crystal & symmetry & system & functional & calculated band gap [eV] & experiment \\
\hline
MgHg2Te3 & Imm2, no. 44 & at 6 GPa & GW (G₀W₀@HSE06) & 1.66 & - \\
Cs2AuAs & Cmcm & at 2 GPa & TASK & 1.55 & - \\
MoCrB2 & Amm2, no. 38 & - & HSE06 hybrid DFT & 0.00 & - \\
AlBN2 & P3m1, no. 156 & - & HSE06 hybrid DFT & 5.59 & - \\
Y3Zn2Si & P4/mmm, no. 123 & - & DFT (PBEsol) & 0.00 & - \\
Ag2InGaO4 & Pnnm, no. 58 & - & HSE06 hybrid DFT & 1.85 & - \\
Pb4Se3S5 & Cm & - & DFT (PBEsol) & 0.00 & - \\
VCrB2 & Amm2 & at 10 GPa & HSE06 hybrid DFT & 0.00 & - \\
PtGeTe & P213, no. 198 & - & GAM & 0.00 & - \\
NaRbZnS2 & P3m1, no. 156 & - & HSE06 hybrid DFT & 2.04 & - \\
TiNiIn5 & P4/mmm, no. 123 & - & AM05 & 0.00 & - \\
Cu5Si & R32, no. 155 & - & HSE06 hybrid DFT & 0.00 & - \\
ordered In0.5Ga0.5N & I-42d, no. 122 & +1% biaxial strain in the (001) plane & DFT-LDA & 0.34 & In0.5Ga0.5N (alloy, wurtzite, P63mc): band gap 1.75 eV (film, 295 K, optical absorption) \\
Sc4As3Te & Cmmm, no. 65 & - & DFT-LDA & 0.00 & - \\
RbSrBiBr6 & P312, no. 149 & - & CAM-B3LYP & 7.13 & - \\
A15 Ta3Au & - & -1% biaxial strain in the (001) plane & HSE06 hybrid DFT & 0.00 & unstrained Ta3Au (A15, Pm-3n): band gap 0 eV (a metal, no gap) \\
Li3VTe4 & P-43m, no. 215 & - & HISS & 2.26 & - \\
cubic Li3Bi & - & - & HSE06 hybrid DFT & 0.84 & band gap 0.7 eV (thermal gap) \\
AuSbSn & F-43m, no. 216 & - & HSE06 hybrid DFT & 0.00 & - \\
Na2InSbI6 & R3, no. 146 & - & DFT (PBEsol) & 1.00 & - \\
In3SbTe2 & I4/mmm, no. 139 & - & r2SCAN meta-GGA & 0.00 & - \\
Sc2InN3 & P2/m, no. 10 & - & optPBE-vdW & 0.89 & - \\
WNbS3Te & P3m1 & - & DFT (PBEsol) & 0.00 & - \\
ReNCl4 & I4, no. 79 & at 6 GPa & r2SCAN meta-GGA & 0.90 & - \\
Y2PtCu & Amm2, no. 38 & on the lattice of La2PtCu & HSE06 hybrid DFT & 0.00 & - \\
In4Si3GeO14 & Pm & - & DD-r2SCANH & 5.40 & - \\
V2AlC MAX phase & - & -3% uniaxial strain along [11-20] & SOGGA & 0.00 & unstrained V2AlC (MAX phase, P63/mmc): band gap 0 eV (a metal, no gap) \\
GaNbO4 & Pnc2 & - & HISS & 5.65 & - \\
K3NbSe4 & I-43m, no. 217 & - & TPSSh & 2.42 & - \\
VTaGe4 & C2/m, no. 12 & at 20 GPa & HSE06 hybrid DFT & 0.00 & - \\
La2CuSi & Amm2, no. 38 & - & HSE06 hybrid DFT & 0.00 & - \\
Cu3AgCl4 & I-42m, no. 121 & -1.6% biaxial strain in the (001) plane & TASK & 1.53 & - \\